Calculated properties

At the PBE level, Fe2Sc (#227) shows a largest atomic moment of 1.73 μB, a magnetisation of 0.75 T, a size of the spin polarisation at Fermi level of 31 % and a lead of parallel spins over the best other order of 103 meV per magnetic atom. In the lab, Fe2Sc (P63/mmc) shows a saturation moment per atom of 0.7733 μB (powder, 4 K, magnetometry).
According to r2SCAN, AlCr3B2 (#25) has a largest atomic moment of 3.18 μB, a magnetisation of 0.00 T and a size of the spin polarisation at Fermi level of 0.0 %.
According to r2SCAN, Na2CoO3 (Cmcm) has a largest atomic moment of 1.88 μB, a magnetisation of 0.00 T and a lead of parallel spins over the best other order of -45 meV per magnetic atom.
At the r2SCAN level, V2RbHTe2 (#123) shows a largest atomic moment of 1.86 μB, a magnetisation of 0.00 T and a lead of parallel spins over the best other order of -305 meV per magnetic atom.
According to r2SCAN+U, In2Ni5Si6O20 (#2) has a largest atomic moment of 1.71 μB, a magnetisation of 0.00 T and a lead of parallel spins over the best other order of -1 meV per magnetic atom.
At the r2SCAN level, Mn3O(CN2)2 (R3m) shows a largest atomic moment of 4.11 μB, a magnetisation of 0.00 T and a lead of parallel spins over the best other order of -135 meV per magnetic atom.
At the r2SCAN level, MoMn2MgO6 (#146) shows a largest atomic moment of 3.96 μB, a magnetisation of 0.00 T and a lead of parallel spins over the best other order of -39 meV per magnetic atom.
According to r2SCAN+U, VBeF4 (#63) has a largest atomic moment of 2.26 μB, a magnetisation of 0.00 T and a lead of parallel spins over the best other order of -9.6 meV per magnetic atom.
At the r2SCAN level, PtFe2 (#141) shows a largest atomic moment of 3.14 μB, a magnetisation of 1.85 T, a size of the spin polarisation at Fermi level of 60 % and a lead of parallel spins over the best other order of 78 meV per magnetic atom.
According to r2SCAN, TaTiSi (#129) has a largest atomic moment of 0.36 μB, a magnetisation of 0.00 T, a size of the spin polarisation at Fermi level of 0.0 % and a lead of parallel spins over the best other order of -10 meV per magnetic atom.
At the r2SCAN+U level, cubic FeBaO3 shows a largest atomic moment of 3.60 μB, a magnetisation of 0.75 T, a size of the spin polarisation at Fermi level of 63 % and a lead of parallel spins over the best other order of 56.8 meV per magnetic atom. Experimentally, it has a saturation moment per atom of 0.7 μB (cubic perovskite, powder, in a saturating field, magnetisation).
According to PBE, MgMnO4H2 (#15) has a largest atomic moment of 2.39 μB, a magnetisation of 0.00 T and a lead of parallel spins over the best other order of -11 meV per magnetic atom.
According to r2SCAN, scheelite-type lithium gadolinium double tungstate (#82) has a largest atomic moment of 6.89 μB, a magnetisation of 0.54 T and a lead of parallel spins over the best other order of 0.0 meV per magnetic atom.
At the r2SCAN level, PtUGe (#44) shows a largest atomic moment of 2.34 μB, a magnetisation of 0.00 T, a size of the spin polarisation at Fermi level of 0.0 % and a lead of parallel spins over the best other order of -61 meV per magnetic atom.
According to PBE, Hf2VO5 (Cmcm) has a largest atomic moment of 2.05 μB, a magnetisation of 0.00 T and a lead of parallel spins over the best other order of -3 meV per magnetic atom.
At the r2SCAN level, VTaCsO5 (#12) shows a largest atomic moment of 0.68 μB, a magnetisation of 0.00 T and a lead of parallel spins over the best other order of -13 meV per magnetic atom.
At the PBE level, Gd2CS (R-3m) shows a largest atomic moment of 6.88 μB, a magnetisation of 0.00 T, a size of the spin polarisation at Fermi level of 0.0 % and a lead of parallel spins over the best other order of -3 meV per magnetic atom.
According to r2SCAN, Al2Pd5U (#139) (remark: the magnetic order is undecided) has a largest atomic moment of 2.31 μB, a magnetisation of 0.23 T, a size of the spin polarisation at Fermi level of 66 % and a lead of parallel spins over the best other order of 0.0 meV per magnetic atom.
At the r2SCAN level, BiCo2Te (#187) shows a largest atomic moment of 1.58 μB, a magnetisation of 0.42 T, a size of the spin polarisation at Fermi level of 52 % and a lead of parallel spins over the best other order of 101.9 meV per magnetic atom.
At the r2SCAN level, GaFeMn3S6 (#173) shows a largest atomic moment of 4.07 μB, a magnetisation of 0.00 T and a lead of parallel spins over the best other order of -230 meV per magnetic atom.
At the r2SCAN+U+rVV10 level, titanous chloride (#2) shows a largest atomic moment of 0.82 μB, a magnetisation of 0.00 T and a lead of parallel spins over the best other order of -3.8 meV per magnetic atom.
At the r2SCAN level, ReRuO4 (#4) shows a largest atomic moment of 0.28 μB, a magnetisation of 0.00 T, a size of the spin polarisation at Fermi level of 0.0 % and a lead of parallel spins over the best other order of -12 meV per magnetic atom.
According to r2SCAN, Cu2LaBa2TlO7 (#25) has a largest atomic moment of 0.49 μB, a magnetisation of 0.00 T and a lead of parallel spins over the best other order of -56 meV per magnetic atom.
According to r2SCAN, Al5Mn8Ti3 (#139) has a largest atomic moment of 3.15 μB, a magnetisation of 1.00 T and a size of the spin polarisation at Fermi level of 2 %.
At the r2SCAN+U level, VCo2O4 (#141) shows a largest atomic moment of 2.58 μB.
According to r2SCAN, PaPtGe (F-43m) has a largest atomic moment of 0.65 μB, a magnetisation of 0.15 T, a size of the spin polarisation at Fermi level of 6 % and a lead of parallel spins over the best other order of 8 meV per magnetic atom.
According to r2SCAN+U, Mn3Ag4O8 (#212) (remark: the magnetic order is undecided) has a largest atomic moment of 2.78 μB and a magnetisation of 0.57 T.
At the r2SCAN level, CoV2Se4 (C2/m) (remark: the magnetic order is undecided) shows a largest atomic moment of 2.27 μB, a magnetisation of 0.00 T and a lead of parallel spins over the best other order of -11 meV per magnetic atom.
At the PBE level, MoKSe2 (#227) shows a largest atomic moment of 2.11 μB, a magnetisation of 0.00 T and a lead of parallel spins over the best other order of -14 meV per magnetic atom.
According to r2SCAN+rVV10, MnNiO2 (#166) has a largest atomic moment of 4.11 μB, a magnetisation of 0.00 T and a lead of parallel spins over the best other order of -134 meV per magnetic atom.
According to r2SCAN, GaIrNiMg (#216) has a largest atomic moment of 0.30 μB, a magnetisation of 0.07 T, a size of the spin polarisation at Fermi level of 30 % and a lead of parallel spins over the best other order of 6.1 meV per magnetic atom.
According to r2SCAN+U, cubic perovskite strontium manganese trioxide has a largest atomic moment of 2.51 μB, a magnetisation of 0.00 T and a lead of parallel spins over the best other order of -69 meV per magnetic atom. Experimentally, SrMnO3 (Pm-3m) has an ordered moment of 2.6 μB (for Mn, 77 K, neutron diffraction).